Calculated properties

compound	symmetry	system	theory	remark	highest zone-center phonon frequency [cm-1]	experiment
1T-PtTe$_{2}$	-	+3% [0001] uniaxial strain	rev-vdW-DF2	without LO-TO splitting	165	-
1T-TiSe2	P-3m1	-1% biaxial strain in the (0001) plane	LDA	without LO-TO splitting	313	-
MoPt	P-6m2	(0001) biaxial strain, ε = -2%	PBEsol	without LO-TO splitting	214	-
B2 RuTa	Pm-3m	-	PBE	without LO-TO splitting	135	-
Cs2LiIrC6N6	Fm-3m	+3.6% biaxial strain in the (001) plane	PBEsol	without LO-TO splitting	2219	-
HfCd2	Fd-3m	-	r²SCAN	without LO-TO splitting	255	-
Ba$_{2}$O$_{6}$SnTi	Fm-3m	(001) biaxial strain, ε = +1%	PBE	without LO-TO splitting	702	-
Sn2SSe	Pmm2	-1.5% uniaxial strain along [010]	PET-OMat-S (machine-learned potential)	without LO-TO splitting	133	-
Hg$_{2}$Pr	P6/mmm	-	PBE	not the ground state; without LO-TO splitting	114	-
CuAu-ordered In$_{0.5}$Ga$_{0.5}$Sb	-	-	AM05	without LO-TO splitting	200	-
zinc-blende OZn	-	biaxially strained by +3% in the (111) plane, cell otherwise fixed	PBEsol	without LO-TO splitting	346	unstrained OZn (P63mc): highest zone-centre phonon = 551.7 cm⁻¹ (single crystal, 10 K, inelastic neutron scattering)
Li2O	Pn-3m	-	MACE-MPA-0 (machine-learned potential)	without LO-TO splitting	719	Li2O (antifluorite, Fm-3m): highest zone-centre phonon = 520 cm⁻¹ (powder, Raman spectroscopy)